Calculated properties

Crystal; Symmetry; Case; Theory; Remark; Result; observed
ordered LaPt₂Ga₁.₅Al₀.₅; P-4m2; neutral Pt on the La site, 30-atom cell, from the pure elements; r2SCAN+rVV10; -; E_f 3.5 eV; -
hafnium silver sulfide Hf₂AgS₄; Fd-3m; -; PBEsol; -; ν_VRH 0.391; -
ScRuCo2C; P4/mmm; -; LAK; -; net magnetic moment μ 0.4 μB per atom; -
potassium copper telluride KCuTe; P-6m2; (11-20)-oriented surface, 19.7 Å film; PBEsol; -; CBM depth below vacuum 2.7 eV; -
Co3Sn7; Im-3m; Sb substituting for Sn (7-fold site), 1 in 28; LDA; doubtful: it includes the strain energy of another functional's geometry; substitution energy 0.3 eV; -
Pb5S3SeTe; Imm2; (100) surface, 4.3 Å film; HISS+SOC; -; CBM depth below vacuum 3.5 eV; -
GaAl2N3; I-4m2; (100) surface, 4.7 Å film; HISS; -; computed Eg (direct) 3.547 eV; GaAl2N3 (alloy, P63mc): band gap = 4.87 eV (film, optical transmittance and reflectance)
Ir7Cu; Fm-3m; Au substituting for Cu, 1 in 4; r2SCAN+SOC; -; substitution energy 1.2 eV; -
scandium chromium hydride Sc₂CrH₆; Fm-3m; Cr-site Mo, 1 in 4; Hartree-Fock; -; "computed width of the largest electronic gap close to EF 7.907 eV; computed HOMO-LUMO gap 7.907 eV"; -
Ag₉Cu₃Sn₄ intermetallic; Pm; Sn-site Sb (site 4 of 4), 1 in 8; WC; -; density of electronic states g(E) within roughly 0.4 eV on either side of the Fermi level 0.279 states/eV per atom; -
TlSe-type InGaTe2; I4/mcm; Ta substituting for In, 1 in 8; r2SCAN; doubtful: the moment doesn't fit the electron count, so bands are partly filled on this k-mesh; "total magnetization of the cell 1.213 Bohr magnetons; largest local spin magnetic moment μ_spin 1.081 Bohr magnetons"; -
iridium silicide Ir₂Si; Pnma; (100)-oriented surface, 10.5 Å film; PBEsol; -; surface energy γ 2.7 J/m2; -
KNaGdTaO5; P4/nmm; (100) surface, 5.6 Å film; r2SCAN; -; largest local spin magnetic moment μ_spin 6.891 Bohr magnetons; -
HgZn3S3Te; P3m1; -; PBEsol; -; average volume per atom 23 A^3/atom; -
Zr₃Ir₂RhAl₃ intermetallic; P-62m; (10-10)-oriented surface, 6.1 Å film; HLE17; -; density of electronic states g(E) within roughly 0.2 eV on either side of the Fermi level 0.756 states/eV per atom; -
Hf₄ZnGa intermetallic; P4/mcc; (101)-oriented surface, 4.0 Å film; HSE03; -; density of electronic states g(E) within roughly 0.2 eV on either side of the Fermi level 0.889 states/eV per atom; -
chalcopyrite cadmium silicon diphosphide; -; Cd-site Ge, 1 in 10; PBEsol; -; substitution energy 1.6 eV; -
Cr₂Rh intermetallic; Fd-3m; -; PBEsol+DMFT; -; "largest lasting magnetic moment of any d shell in the paramagnetic regime 0.176 Bohr magnetons; largest instantaneous d-electron local moment 1.935 Bohr magnetons"; -
GaSI; Pmn21; neutral I vacancy, 36-atom cell; vdW-DF2; -; "computed width of the largest electronic gap close to EF 1.302 eV; computed HOMO-LUMO gap 0.000 eV"; -
rhombohedral LaNiO₃; -; Ni-site Sc, 12.5% Sc; HISS; doubtful: the cell isn't fully relaxed; "density of electronic states g(E) within roughly 0.4 eV on either side of the Fermi level 0.070 states/eV per atom; degree of spin polarisation around EF 100 %; total magnetization of the cell 7 Bohr magnetons; largest local spin magnetic moment μ_spin 1.606 Bohr magnetons"; -
W₅Ir₄Ni intermetallic; P4/mmm; (110)-oriented surface, 5.8 Å film; PBEsol; -; E_vac − EF 4.8 eV; -
cobalt copper silicide Co₂CuSi₂; P4/mbm; Co-site Rh, 1 in 12; PBEsol; -; substitution energy -0.1 eV; -
K₂NiPbN₆O₁₂; Fm-3; neutral O vacancy defect, 44-atom cell; vdW-DF-cx; -; computed HOMO-LUMO gap 0.158 eV; -
strontium selenite(100) surface; P2₁/m; 16.9 Å film; PBEsol; -; CBM depth below vacuum 1.5 eV; -